DFT results

ScBiSb2S3Te3 in Pm / rev-vdW-DF2 / calculated minimum direct energy gap: 0.759 eV
YNi5Al2 in I4/mmm / PET-OMat-S (machine-learned potential) / E_f: -0.5 eV per atom
V2MoNi in P4/mmm, at 1.5 GPa / DFT-PBEsol / density of electronic states g(E) within roughly 0.2 eV on either side of the Fermi level: 1.258 states/eV per atom
SrMoWS6 in C2 / hybrid DFT (HSE06) / unit-cell edge length a: 5.940 angstrom / unit-cell edge length b: 10.64 angstrom / lattice constant c: 6.782 angstrom / mass density: 4.374 g cm⁻³ / mean nearest-neighbour (NN) spacing: 2.384 angstrom
Eu2MnH6 in P-3m1 / DFT-PBEsol / E_f: -0.5 eV per atom
Li2CrBr4 in C2/m, -0.8% biaxial strain in the (010) plane / hybrid DFT (HSE06) / distance from Li to its farthest first-shell neighbor: 2.876 angstrom / strain perpendicular to the (010) plane: 0.571 %
V5CoSi2 in P-4m2 / DFT-PBEsol (remark: without LO-TO splitting) / highest Γ-point phonon frequency: 404 cm-1
antimony selenobromide in P3m1, P3m1 order with 38% unlike pairs / HSE06+D3(BJ) (remark: doubtful: it includes the strain energy of another functional's geometry) / E_f: -0.5 eV per atom
BaSrGa4 in P2/m / SevenNet-0 (machine-learned potential) / polycrystalline shear modulus in the Voigt-Reuss-Hill approximation: 11.89 GPa / VRH Young's modulus: 32.02 GPa / Poisson's ratio from the Hill-averaged bulk and shear moduli: 0.347 / longitudinal sound speed in the polycrystalline material: 3.192 km s⁻¹ / transverse elastic wave velocity in the polycrystal: 1.547 km s⁻¹ / Debye temperature derived from elastic moduli: 170.3 K
Y5PAs4 in Immm, +2.4% biaxial strain in the (001) plane, other dimensions held / DFT-PBEsol / density of electronic states g(E) within roughly 0.2 eV on either side of the Fermi level: 0.114 states/eV per atom / elastic strain energy: 15.48 meV atom⁻¹ / mean in-plane normal stress in the tension-positive convention: 4.380 GPa
NaSO4 in P-1 / hybrid DFT (HSE06) / unit-cell edge length a: 4.862 angstrom / unit-cell edge length b: 5.681 angstrom / lattice constant c: 6.061 angstrom / mass density: 2.523 g cm⁻³ / mean nearest-neighbour (NN) spacing: 1.590 angstrom; vs measured: a = 4.78, b = 5.575, c = 6.091 Å (single crystal, 150 K, single-crystal X-ray diffraction, on the paper's own axes), density = 2.4 g/cm³ (298 K)
La2Ir3PdSi4 in P-4m2 / LDA+U+SOC / calculated bandgap: 0.0 eV